DFT results

1. B2 ZrRu (Pm-3m), under biaxial strain of -3% in the (001) plane: PBE N(E) within ~0.2 eV of EF 0.355 states/eV per atom, unscreened plasma energy averaged over polarisation directions 5.135 eV, basal-plane Drude plasma energy ħω_p 5.197 eV, Drude plasma frequency for light polarized along c 5.008 eV, bulk resistivity × MFP, directional mean 13.62 10⁻¹⁶ Ω m², product of resistivity and electron mean free path in the ab plane 14.41 10⁻¹⁶ Ω m²
2. PtCuAl2 (P2/m): PBEsol N(E) within ~0.2 eV of EF 0.320 states/eV per atom, mean magnitude of the group velocity on the Fermi surface 7.407 10⁵ m/s, Hill shear modulus 61.15 GPa, VRH-averaged elastic modulus E 162.6 GPa, polycrystalline Poisson's ratio ν (Hill average) 0.329, aggregate compressional wave velocity VP 5.080 km s⁻¹
3. MoRu3 (P-6m2): LDA (VWN) N(E) within ~0.2 eV of EF 0.947 states/eV per atom, mean magnitude of the group velocity on the Fermi surface 4.704 10⁵ m/s
4. face-centered cubic Pd: AM05 N(E) within ~0.2 eV of EF 2.144 states/eV per atom, mean magnitude of the group velocity on the Fermi surface 2.960 10⁵ m/s, unscreened plasma energy averaged over polarisation directions 7.447 eV, bulk resistivity × MFP, directional mean 4.086 10⁻¹⁶ Ω m² [measured: plasma energy 5.46 eV (Drude fit by eye to infrared optical constants)]
5. white tin (Sn), under biaxial strain of -0.8% in the (001) plane: r2SCAN N(E) within ~0.2 eV of EF 0.421 states/eV per atom, mean magnitude of the group velocity on the Fermi surface 13.64 10⁵ m/s, unscreened plasma energy averaged over polarisation directions 9.145 eV, basal-plane Drude plasma energy ħω_p 9.382 eV, Drude plasma frequency for light polarized along c 8.651 eV, bulk resistivity × MFP, directional mean 8.662 10⁻¹⁶ Ω m²
6. Ga (Cmce), +0.5% uniaxial strain along [100]: PBEsol N(E) within ~0.2 eV of EF 0.223 states/eV per atom, mean magnitude of the group velocity on the Fermi surface 7.890 10⁵ m/s, unscreened plasma energy averaged over polarisation directions 6.318 eV, bulk resistivity × MFP, directional mean 15.08 10⁻¹⁶ Ω m²
7. breithauptite (NiSb): PBEsol N(E) within ~0.2 eV of EF 0.509 states/eV per atom, mean magnitude of the group velocity on the Fermi surface 6.076 10⁵ m/s, unscreened plasma energy averaged over polarisation directions 6.330 eV, basal-plane Drude plasma energy ħω_p 6.501 eV, Drude plasma frequency for light polarized along c 5.973 eV, bulk resistivity × MFP, directional mean 9.807 10⁻¹⁶ Ω m²
8. YZnSn (P63mc), in the YAuSn lattice: PBEsol+SOC N(E) within ~0.2 eV of EF 0.485 states/eV per atom
9. NbTaMo2 (Cmmm): PBEsol N(E) within ~0.2 eV of EF 0.663 states/eV per atom, mean magnitude of the group velocity on the Fermi surface 6.318 10⁵ m/s, Hill shear modulus 82.06 GPa, VRH-averaged elastic modulus E 220.8 GPa, polycrystalline Poisson's ratio ν (Hill average) 0.345, aggregate compressional wave velocity VP 5.414 km s⁻¹
10. LiNbO3-type LiOsO3 (R3c): PBEsol N(E) within ~0.2 eV of EF 0.537 states/eV per atom, Hill shear modulus 88.03 GPa, VRH-averaged elastic modulus E 225.6 GPa, C11 285.7 GPa, C12 76.05 GPa, C13 143.6 GPa
11. C54 TiSi2 (Fddd), +2% biaxial strain in the (001) plane: PW91 N(E) within ~0.2 eV of EF 0.362 states/eV per atom
12. MgAg2In (Fm-3m): r2SCAN N(E) within ~0.2 eV of EF 0.196 states/eV per atom, mean magnitude of the group velocity on the Fermi surface 14.87 10⁵ m/s
13. WC-type NbN, +2% uniaxial strain parallel to [11-20]: r2SCAN N(E) within ~0.2 eV of EF 0.080 states/eV per atom, E_strain 6.592 meV atom⁻¹, longitudinal stress in uniaxial tension (+) or compression (−) 9.729 GPa
14. Rb (Im-3m), +1.6% biaxial strain in the (001) plane: LDA N(E) within ~0.2 eV of EF 0.888 states/eV per atom, mean magnitude of the group velocity on the Fermi surface 7.029 10⁵ m/s
15. Ag2InAu (P4/mmm): LDA N(E) within ~0.2 eV of EF 0.274 states/eV per atom, mean magnitude of the group velocity on the Fermi surface 12.23 10⁵ m/s
16. rock-salt CdO, +1.6% uniaxial strain parallel to [111]: PBEsol N(E) within ~0.2 eV of EF 0.044 states/eV per atom, E_strain 1.334 meV atom⁻¹, longitudinal stress in uniaxial tension (+) or compression (−) 2.096 GPa
17. L1₁-ordered PtCu, P = 6 GPa: PBE N(E) within ~0.2 eV of EF 0.416 states/eV per atom, mean magnitude of the group velocity on the Fermi surface 7.549 10⁵ m/s
18. CsAu2 (P6/mmm): PBE+D3 N(E) within ~0.2 eV of EF 0.214 states/eV per atom
19. TaNbAg2 (P4/mmm), on the lattice of TaNbRu2: PBEsol N(E) within ~0.2 eV of EF 1.061 states/eV per atom, mean magnitude of the group velocity on the Fermi surface 3.031 10⁵ m/s, unscreened plasma energy averaged over polarisation directions 5.217 eV, basal-plane Drude plasma energy ħω_p 5.354 eV, Drude plasma frequency for light polarized along c 4.931 eV, bulk resistivity × MFP, directional mean 9.191 10⁻¹⁶ Ω m²
20. L12 AuAg3: r2SCAN N(E) within ~0.2 eV of EF 0.288 states/eV per atom
21. ZrNb2C (P63/mmc): MS2 N(E) within ~0.2 eV of EF 0.969 states/eV per atom
22. AlCu (R-3m): LDA N(E) within ~0.2 eV of EF 0.325 states/eV per atom, mean magnitude of the group velocity on the Fermi surface 9.178 10⁵ m/s
23. TaNi3 (I4/mmm), in the TaGa3 lattice: PBE N(E) within ~0.2 eV of EF 0.537 states/eV per atom, mean magnitude of the group velocity on the Fermi surface 3.465 10⁵ m/s, highest spin moment of any atom 0.000 μ_B
24. hcp Mg (P63/mmc): vdW-DF-C09 N(E) within ~0.2 eV of EF 0.365 states/eV per atom